First-principles data

| Formula | Symmetry | System | Theory | Result | observed |
|---|---|---|---|---|---|
| ThSi2-type barium digermanide | - | - | r2SCAN | net moment 0.00 μB per atom | - |
| triclinic InCsSb₃As | P1 | temperature: 600, bands: hse06, carriers: electrons, doping: 19 | strained cells' stresses (r2SCAN+rVV10) | longitudinal modulus, as AMSET was given it 32 GPa | - |
| orthorhombic PtPdSe₂ | Pmmm | - | r2SCAN | net moment 0.00 μB per atom | - |
| rhombohedral molybdic oxide | R3 | - | HSE06 | theoretical band gap 3.40 eV | MoO3 (orthorhombic layered, Pnma): band gap = 3.0 eV |
| monoclinic Ga₂InSe₄ | Cc | - | r2SCAN+rVV10 | theoretical band gap 2.04 eV | - |
| AgCuHgZnBr6 | C2 | - | r2SCAN+rVV10 | bulk modulus 20 GPa | - |
| Co6Ni9Ga | P-6m2 | - | r2SCAN | energy of formation -0.02 eV per atom | - |
| CoNiSiP | Pmc21 | spin-orbit: if heavy | r2SCAN | logarithmic mean energy of the phonons that couple 25.3 meV; product of λ and the phonons' mean square energy in r2SCAN, with any correction for spin-orbit coupling 237 meV² | - |
| orthorhombic PdKRbP₂ | Cmcm | - | r2SCAN+rVV10 | volume 26.4 Å³ per atom | - |
| orthorhombic SbBr₄ | Cmmm | - | r2SCAN+rVV10 | density 4.63 g/cm³; cohesive energy 2.23 eV/atom; states at Fermi level 0.207 per eV per atom | - |
| trigonal GaSiAsSe | P-3m1 | - | HSE06 | theoretical least direct gap 1.59 eV | - |
| monoclinic V₂Ti₃O₁₁ | C2/c | gap: own, wavelength: 248, period: 100, width: 30, height: 150 | r2SCAN+U, with independent particles | film's refractive index n at 248 nm 2.13; film's extinction coefficient k at 248 nm 1.68 | - |